Co2V2O7 (cobalt pyrovanadate) in P21/c, no. 14 by r²SCAN+U => modulus of elasticity in shear 51 GPa, Young's modulus of elasticity 132 GPa
InTe3 in Cmcm, no. 63 by r²SCAN+rVV10 => modulus of elasticity in shear 15 GPa, Young's modulus of elasticity 39 GPa
Ni4Ga3Al in Im-3m by r²SCAN => modulus of elasticity in shear 57.5 GPa, Young's modulus of elasticity 156 GPa
TlAlP2 in I-42d, no. 122 by r²SCAN => modulus of elasticity in shear 39 GPa, Young's modulus of elasticity 99 GPa
pyrite-type MgSe2 in Pa-3 by r²SCAN => modulus of elasticity in shear 34 GPa, Young's modulus of elasticity 84 GPa
Mg2Hg in I4/mmm, no. 139 by r²SCAN => modulus of elasticity in shear 20 GPa, Young's modulus of elasticity 54 GPa
Fe2RuS6 in P-3 by r²SCAN+rVV10 => modulus of elasticity in shear 140 GPa, Young's modulus of elasticity 329 GPa
Na3HTe in Pnma, no. 62 by r²SCAN => modulus of elasticity in shear 12 GPa, Young's modulus of elasticity 29 GPa
CoTe5 in P-3m1 by r²SCAN+rVV10 => modulus of elasticity in shear 15 GPa, Young's modulus of elasticity 40 GPa
GaIrSe3 in R3m, no. 160 by r²SCAN+D4 => modulus of elasticity in shear 27 GPa, Young's modulus of elasticity 68 GPa
Pd5CdS in P4/mmm, no. 123 by r²SCAN => modulus of elasticity in shear 44 GPa, Young's modulus of elasticity 122 GPa
CoBe8Ga in R-3m, no. 166 by r²SCAN => modulus of elasticity in shear 77 GPa, Young's modulus of elasticity 192 GPa
NbV5O15 in Cm, no. 8 by r²SCAN => modulus of elasticity in shear 33 GPa, Young's modulus of elasticity 82 GPa
Cu3Ga2AlO6 in P63/mcm, no. 193 by r²SCAN+U => modulus of elasticity in shear 69 GPa, Young's modulus of elasticity 183 GPa
Fe2AlB2 in Cmmm by r²SCAN => modulus of elasticity in shear 157 GPa, Young's modulus of elasticity 383 GPa; vs expt.: shear modulus 107.7 GPa (298 K, mechanical resonance), Young's modulus 264.5 GPa (298 K, mechanical resonance)
Li2Cu5S5 in R-3m, no. 166 by r²SCAN => modulus of elasticity in shear 20 GPa, Young's modulus of elasticity 55 GPa
YInTe4 in I4/mcm, no. 140 by r²SCAN+rVV10 => modulus of elasticity in shear 18 GPa, Young's modulus of elasticity 46 GPa
half-Heusler ZrRuTe by r²SCAN => modulus of elasticity in shear 67 GPa, Young's modulus of elasticity 174 GPa
Sc4NbV3Ir8Sb8 in C2, no. 5 by r²SCAN => modulus of elasticity in shear 69 GPa, Young's modulus of elasticity 182 GPa
Ti2Nb2Te in P4/nmm, no. 129 by r²SCAN+rVV10 => modulus of elasticity in shear 29 GPa, Young's modulus of elasticity 76 GPa
Hf2TiO6 in P42/mnm, no. 136 by r²SCAN+U => modulus of elasticity in shear 112 GPa, Young's modulus of elasticity 289 GPa
colquiriite LiCAF by r²SCAN => modulus of elasticity in shear 39 GPa, Young's modulus of elasticity 100 GPa; vs expt.: Young's modulus 96 GPa
Cs2(NO3)Br in Pnma by r²SCAN+rVV10 => modulus of elasticity in shear 7 GPa, Young's modulus of elasticity 17 GPa
ScHf2ZrC3N in R3m, no. 160 by r²SCAN => modulus of elasticity in shear 174 GPa, Young's modulus of elasticity 415 GPa